compound; symmetry; case; method; remark; result; measured
orthorhombic Ba₃GeS₅; Pnma; -; r2SCAN meta-GGA; -; calculated Eg 2.52 eV; band gap 3.0 eV (orthorhombic, single crystal)
AlB2-type chromium diboride; -; -; r2SCAN meta-GGA; -; "compressional wave velocity vp 9.71 km s⁻¹; S-wave velocity VS 6.16 km s⁻¹; θD 1005 K"; Debye temperature 545 K (calorimetric, low-temperature specific heat)
lithium fluoride (LiF); -; on the r2SCAN structure; r2SCAN with independent particles and HSE06's gap, where absorption reaches 1 per μm; -; calculated optical band gap energy 11.67 eV; band gap 13.6 eV (NaCl structure)
beta-gallium sesquioxide; -; -; PBE0; -; electronic dielectric constant 3.58; electronic permittivity 3.61
ilmenite cobalt titanium trioxide; -; -; DFT-LDA; -; E_form -2.36 eV per atom; formation enthalpy -1207.5 kJ/mol (trigonal, 298 K)
orthorhombic barium manganese tetrafluoride (BaMnF₄); Cmc2₁; -; optB88-vdW; -; "a-axis lattice constant 4.269 angstrom; lattice constant b 15.028 angstrom; lattice parameter c 5.939 angstrom"; a = 4.22, b = 15.1, c = 6 Å (255 K, diffraction, on the paper's own axes)
cubic cadmium difluoride; -; -; r2SCAN+rVV10; -; E_form -2.53 eV per atom; formation enthalpy -700.4 kJ/mol (298 K, fluorine bomb calorimetry)
monoclinic Ba₃O₁₃V₄; C2/c; -; HSE06 hybrid DFT; -; electronic dielectric constant 3.12; -
1T-TiTe2; P-3m1; -; vdW-DF-cx; -; calculated Eg 0.00 eV; band gap 0 eV (metallic, no gap)
calcite-type GaBO3; R-3c; on the r2SCAN structure; DD-r2SCANH with spin-orbit coupling; -; calculated direct band gap 7.92 eV; -
rocksalt vanadium(II) oxide; Fm3̄m; -; r2SCAN0; -; a-axis lattice constant 4.298 angstrom; a = 4.081 Å (rock salt)
AlTi4N3; P63/mmc; -; r2SCAN0; -; "a-axis lattice constant 2.959 angstrom; lattice parameter c 23.236 angstrom"; a = 2.99, c = 23.37 Å
Sn2P2S6; Pc; -; vdW-DF-cx; -; volume 22.2 A^3/atom; volume 22.86 Å³/atom (diffraction)
orthorhombic Ba₅In₄S₇Te₄; Imm2; -; r2SCAN meta-GGA; -; volume 32.4 A^3/atom; volume 31.43 Å³/atom (293 K, diffraction)
YbTe; Fm-3m; -; r2SCAN+D3; -; a-axis lattice constant 6.223 angstrom; a = 6.37 Å (diffraction)
trigonal iron dibromide (FeBr₂); P3̄m1; -; BLYP; it relaxed far from the starting structure; volume 46.5 A^3/atom; volume 25.63 Å³/atom (293 K, diffraction)